Ga4SeS3 [P3m1], at 2 GPa by PBE+D3(BJ) => lattice parameter along the a axis 3.594 Å, c-axis lattice parameter 15.06 Å, crystal density 4.476 g cm⁻³, mean nearest-neighbour (NN) spacing 2.358 Å, shortest Ga–X distance (X in the first shell) 2.335 Å, longest Ga bond length in the first coordination shell 2.427 Å
trigonal CoNiCuAl3 [P3m1, No. 156] by DFT (PBEsol) => theoretical band gap 0.0 eV
monoclinic CrTiCN [Cm, No. 8], +3.6% shear, axes [001] and [010] by DFT (PBEsol) => DOS near EF (about ±0.4 eV) 0.406 states/eV per atom, largest local magnetic moment (spin contribution) 1.712 μ_B, strain energy per atom 7.053 meV per atom, stress in shear 6.993 GPa
fluorite-type CoSi2 [Fm-3m] by DFT-LDA => electronic density of states at the Fermi level N(EF) 0.333 states/eV per atom, Fermi-surface average of vF 7.705 10⁵ m/s, isotropic shear modulus μ (Hill approximation) 77.50 GPa, Young's modulus E in the Hill approximation 205.8 GPa, C11 273.3 GPa, C12 162.2 GPa [observed: Young's modulus 160 GPa, C11 225 GPa (single crystal, 298 K, ultrasonic), C12 138 GPa (single crystal, 298 K, ultrasonic)]
trigonal SnSi5C6 [P3m1, No. 156] by PBE0@PBE => theoretical band gap 2.3 eV
cubic Ga4As3P [P-43m, No. 215], with the lattice vectors of In4As3P by DFT (PBEsol) (remark: doubtful: the pseudopotential, basis or grid may have caused an error) => min. optical phonon freq. at Γ (imag. as negative) 134.4 1/cm
cubic CsSnBr3 [Pm-3m, No. 221] by GW (G₀W₀@PBE) => theoretical smallest direct gap 1.096 eV
hexagonal LaVSe2Te2 [P-6m2, No. 187] by DFT-LDA => DOS near EF (about ±0.2 eV) 0.590 states/eV per atom, degree of spin polarisation around EF 75.42 %, largest local magnetic moment (spin contribution) 2.268 μ_B
tetragonal Sr2BiNbO6 [P4/mmm, No. 123] by SevenNet-l3i5 (machine-learned potential) (remark: without LO-TO splitting) => ω_max(Γ) 677 1/cm
monoclinic TaNbAsP [Pc, No. 7], -1.6% (010) biaxial strain by MACE-MPA-0 (machine-learned potential) => strain energy per atom 12.18 meV per atom, mean in-plane stress (negative in compression) -7.760 GPa
Hf2BO [R-3m] by DFT (PBEsol) => average volume per atom 13 A^3/atom
Si2N2O [Cmc21], at 5 GPa by DFT (PBE) (remark: without LO-TO splitting) => ω_max(Γ) 1056 1/cm
Ca2In2O5 [Pmm2] by SevenNet-l3i5 (machine-learned potential) => B0 84 GPa
orthorhombic PbSrHfTiO6 [Pmm2, No. 25] by SevenNet-l3i5 (machine-learned potential) (remark: without LO-TO splitting) => ω_max(Γ) 757 1/cm
tetragonal Li2TaNbO6 [P4/m, No. 83] by DFT (PBEsol) => E_f -2.6 eV per atom
cubic LaB6 [Pm-3m, No. 221] by DFT (PBE) => average volume per atom 10 A^3/atom [observed: volume 10.26 Å³/atom (diffraction)]
tetragonal Sr2MnFeO6 [P4/mmm, No. 123], +0.8% (100) biaxial strain by PW91 => DOS near EF (about ±0.2 eV) 0.213 states/eV per atom, degree of spin polarisation around EF 44.22 %, largest local magnetic moment (spin contribution) 3.089 μ_B, strain energy per atom 1.462 meV per atom, mean in-plane stress (negative in compression) 2.545 GPa
rhombohedral PbFe2SnO6 [R3, No. 146], -0.8% uniaxial deformation along [0001] by PET-OMat-S (machine-learned potential) => average volume per atom 13 A^3/atom
orthorhombic TaNbO5 [Pmn21, No. 31], +3% (001) biaxial strain by DFT (PBEsol) => longest O bond length in the first coordination shell 2.193 Å, relative change in the (001) interplanar spacing -2.367 %
NaGaSeTe [P4mm] by SCAN (remark: doubtful: it includes the strain energy of another functional's geometry) => E_f -0.4 eV per atom
hexagonal Na2AsF [P-6m2, No. 187], at a pressure of 5 GPa by DFT (PBEsol) => theoretical band gap 0.0 eV
monoclinic Nb2TiVO8 [Cm, No. 8], +0.75% uniaxial deformation along [010] by DFT (PBEsol) => theoretical band gap 0.0 eV
CuPt-ordered GaAlAs2 [R3m, No. 160], at a pressure of 1 GPa by DFT (PBE) => average volume per atom 23 A^3/atom
trigonal SbNbS4 [P3m1, No. 156] by DFT-LDA => DOS near EF (about ±0.2 eV) 0.610 states/eV per atom